DFT results

With r²SCAN, we obtain for monoclinic Cs3TlF6 (cesium thallium fluoride) (space group P21/c) a volume of 24 Å³/atom. In the lab, Cs3TlF6 (I4/mmm) shows a volume of 22.22 Å³/atom (diffraction).

Calculations on V2GeC MAX phase with r²SCAN yield an energy of formation of -0.5 eV/atom.

Calculations on YNiAsH (space group P3m1) with r²SCAN yield an energy of formation of -1.0 eV/atom.

With r²SCAN, we obtain for cubic BaIr4As12 (barium iridium arsenide) (space group Im-3) a density of 9.28 g/cm³, an energy above competing phases of 71 meV/atom, a cohesive energy of 4.36 eV/atom and a states at Fermi level of 0.55 per eV per atom.

With r2SCAN+rVV10, we obtain for triclinic Sr3OI4 (space group P-1) an energy of formation of -2.2 eV/atom.

Calculations on tetragonal La2ON (space group P4/mmm) with r2SCAN+rVV10 yield a net moment of 0.0 μB/atom.

Calculations on cubic Cs2PbVBr6 (cesium lead vanadium bromide) (space group Fm-3m) with r2SCAN+U+rVV10 yield a largest atomic moment of 2.58 μB, a magnetisation of 0.00 T and a lead of parallel spins over the best other order of -1.5 meV per magnetic atom.

Calculations on tetragonal intermetallic Rb3Ga4Al5 (space group I-4m2) with r²SCAN yield a net moment of 0.0 μB/atom.